Calculated properties

Q: What does DFT (r2SCAN) give for RhAgP2O8 (C2/m) (+3% biaxial strain in the (001) plane)?
A: The a is 8.207 Å, the length of lattice vector b is 5.364 Å, the lattice parameter c is 6.777 Å, the density ρ is 4.474 g/cm³, the nearest-neighbor distance averaged over all atoms is 1.619 Å and the minimum first-shell coordination distance d_min of O is 1.506 Å.

Q: What does HSE06+D3 give for krypton (Kr) (#194)?
A: The a is 4.275 Å, the lattice parameter c is 6.982 Å, the density ρ is 2.518 g/cm³, the nearest-neighbor distance averaged over all atoms is 4.275 Å, the minimum first-shell coordination distance d_min of Kr is 4.275 Å and the longest center-to-vertex distance in the Kr coordination polyhedron is 4.276 Å.
Experimentally, Kr (P63/mmc) has a = 4 Å (film, 26 K). Experimentally, Kr (solid, Fm-3m) has a density of 3.09 g/cm³ (solidified gas).

Q: What does DFT (r2SCAN) give for a nanosheet of tungsten molybdenum oxide WMoO6?
A: The a is 3.708 Å, the length of lattice vector b is 3.821 Å, the nearest-neighbor distance averaged over all atoms is 1.776 Å, the vertical height h between the lowest and highest atoms is 6.346 Å, the minimum first-shell coordination distance d_min of O is 1.669 Å and the longest center-to-vertex distance in the O coordination polyhedron is 2.023 Å.

Task: estimate the DFT (r2SCAN) result for alpha-BaCu2Se2 (under biaxial strain of +3% in the (001) plane).
Answer: a 9.877 Å, length of lattice vector b 4.324 Å, lattice parameter c 10.55 Å, density ρ 6.227 g/cm³, nearest-neighbor distance averaged over all atoms 2.621 Å and minimum first-shell coordination distance d_min of Ba 3.171 Å
Measurements on BaCu2Se2 (Pnma) find a = 9.595, b = 4.208, c = 10.773 Å (diffraction, on the paper's own axes).

Task: estimate the DFT (r2SCAN) result for InGaSSe (#31) (under biaxial strain of +1% in the (001) plane).
Answer: a 3.903 Å, length of lattice vector b 4.944 Å, lattice parameter c 10.29 Å, density ρ 4.942 g/cm³, nearest-neighbor distance averaged over all atoms 2.444 Å and minimum first-shell coordination distance d_min of S 2.396 Å

Q: What does hybrid DFT (HSE06) give for NaBrF2 (#166) (under an applied pressure of 5 GPa)?
A: The a is 3.563 Å, the lattice parameter c is 17.62 Å, the density ρ is 3.622 g/cm³, the nearest-neighbor distance averaged over all atoms is 2.037 Å, the minimum first-shell coordination distance d_min of F is 1.957 Å and the longest center-to-vertex distance in the F coordination polyhedron is 1.957 Å.

Q: What does hybrid DFT (HSE06) give for Mg4SSe3 (Amm2) (+1.2% biaxial strain in the (001) plane)?
A: The a is 4.201 Å, the length of lattice vector b is 8.407 Å, the lattice parameter c is 11.54 Å, the density ρ is 2.984 g/cm³, the nearest-neighbor distance averaged over all atoms is 2.520 Å and the minimum first-shell coordination distance d_min of Se is 2.556 Å.

Q: What does DFT (r2SCAN) give for Sc8C2N2Se3S (#12) (under biaxial strain of -3% in the (001) plane)?
A: The a is 11.62 Å, the length of lattice vector b is 6.718 Å, the lattice parameter c is 7.254 Å, the density ρ is 4.721 g/cm³, the nearest-neighbor distance averaged over all atoms is 2.379 Å and the minimum first-shell coordination distance d_min of N is 2.283 Å.

Task: estimate the DFT-PBEsol result for the rubidium silver arsenide Rb5AgAs2 (#166).
Answer: a 5.922 Å, lattice parameter c 27.87 Å, density ρ 4.032 g/cm³ and nearest-neighbor distance averaged over all atoms 3.162 Å

Task: estimate the DFT (r2SCAN) result for calcite-type InBO3 (R-3c) (-1% uniaxial strain along [1-100]).
Answer: a 4.818 Å, lattice parameter c 15.58 Å, density ρ 5.489 g/cm³, nearest-neighbor distance averaged over all atoms 1.535 Å, minimum first-shell coordination distance d_min of In 2.165 Å and longest center-to-vertex distance in the In coordination polyhedron 2.178 Å
In experiments on unstrained InBO3 (R-3c), a = 4.818, c = 15.429 Å (X-ray diffraction at ambient conditions).

Q: What does DFT (r2SCAN) give for intermetallic HfPd7 (#225) (under an applied pressure of 4.5 GPa)?
A: The a is 7.839 Å, the density ρ is 12.73 g/cm³, the nearest-neighbor distance averaged over all atoms is 2.772 Å, the minimum first-shell coordination distance d_min of Hf is 2.772 Å, the longest center-to-vertex distance in the Hf coordination polyhedron is 2.772 Å and the ΔV/V0 is -2.208 %.

Task: estimate the hybrid DFT (HSE06) result for the indium aluminum antimonide In7AlSb8 (#38).
Answer: a 9.192 Å, length of lattice vector b 9.194 Å, lattice parameter c 12.97 Å, density ρ 5.467 g/cm³, nearest-neighbor distance averaged over all atoms 2.781 Å and minimum first-shell coordination distance d_min of In 2.815 Å